Compound & Symmetry & System & Theory & Remark & Result & expt. \\
\hline
SrLa3Mn4Sn4 & Pm & (101) surface & DFT-r2SCAN & - & surface energy σ 0.79 J/m² & - \\
MgZnO2 & P3m1 & temperature: 300, grain: 20 & Boltzmann equation in PET-MAD, on a structure that the potential relaxed and DFT didn't & - & MLIP-BTE fraction of phonon thermal conductivity arising from intermode tunneling at 300 K 0.27 %; four-phonon scattering rate normalized to the total rate for heat-carrying phonons at 300 K (BTE with MLP force constants) 6.7 %; Λ$_{50}$ at 300 K (phonon BTE, MLIP) 75.4 nm; BTE-calculated a-axis lattice thermal conductivity κ$_{L}$ at T = 300 K using a machine learning potential (MLP) 48.87 W/mK; lattice contribution to the thermal conductivity along b at 300 K (Boltzmann transport, ML interatomic potential) 48.87 W/mK; MLIP-based BTE lattice thermal conductivity along c at 300 K 37.55 W/mK & - \\
PbInSeI & Pmmn & - & DFT-HSE06 & - & calculated direct band gap 1.41 eV; calculated band gap with SOC 0.86 eV & - \\
Bi1 Se2 Sn1 & P4/mmm & - & G0W0@r2SCAN & - & G0W0 electron lifetime at 2 eV 5.0 fs; G0W0 electron inelastic scattering length at 2 eV 6.5 nm; G0W0 electron inelastic scattering length at 5 eV 1.8 nm; hot-hole lifetime at 2 eV (G0W0) 15.4 fs; G0W0 hole inelastic mean free path at 2 eV 10.6 nm & - \\
Cu1 K2 S2 Se2 V1 & Fdd2 & - & DFT-HSE06 & - & calculated direct band gap 1.96 eV & - \\
Ge2 Pt3 Sb1 & Cmcm & - & r2SCAN+rVV10 & - & formation energy -0.41 eV atom⁻¹ & - \\
Mo1 V2 & I4/mmm & - & DFT-r2SCAN & - & formation energy -0.09 eV atom⁻¹ & - \\
Cu3 Sb1 Sn2 & P6$_{3}$/mmc & (21-30) slab & DFT-r2SCAN & - & surface energy σ 0.74 J/m² & - \\
CsCl-type CaHg & - & - & r2SCAN+rVV10, for the best-conducting or the mean polarisation & above a zero of ε1 at 4.08 eV that is too damped to count & lowest plasmon resonance energy (max-conductivity or avg. polarization) 6.95 eV & - \\
Mo1 N2 Zr2 & I4/mmm & - & DFT-PBEsol & - & shear modulus 149 GPa; modulus of elasticity in tension 377 GPa & - \\
Na2Sr2N & P-3m1 & - & r2SCAN+rVV10 & - & volume 33.0 A^3/atom & - \\
Ga4 Ge1 In4 Si1 Te8 & P-4 & - & r2SCAN+rVV10 & - & volume 31.4 A^3/atom & - \\
Bi2 O11 Ti4 & C2/c & - & DFT-HSE06 & - & volume 12.2 A^3/atom & volume = 12.20 Å³/atom (diffraction) \\
Ge1 Sn1 Te2 & Cm & temperature: 900, bands: hse06, carriers: holes, doping: 19 & strained cells' stresses (r2SCAN) & - & longitudinal modulus used as AMSET input 57 GPa & - \\
Pb1 Rh3 Sn2 & P-62m & (20-21) slab & DFT-r2SCAN & - & work function 4.51 eV & - \\
MgHgSi2As4 & I-4 & - & r2SCAN+rVV10 & - & mass per unit volume 5.15 g cm⁻³; formation energy with respect to competing phases 18 meV per atom; cohesive energy of the solid 3.28 eV atom⁻¹ & - \\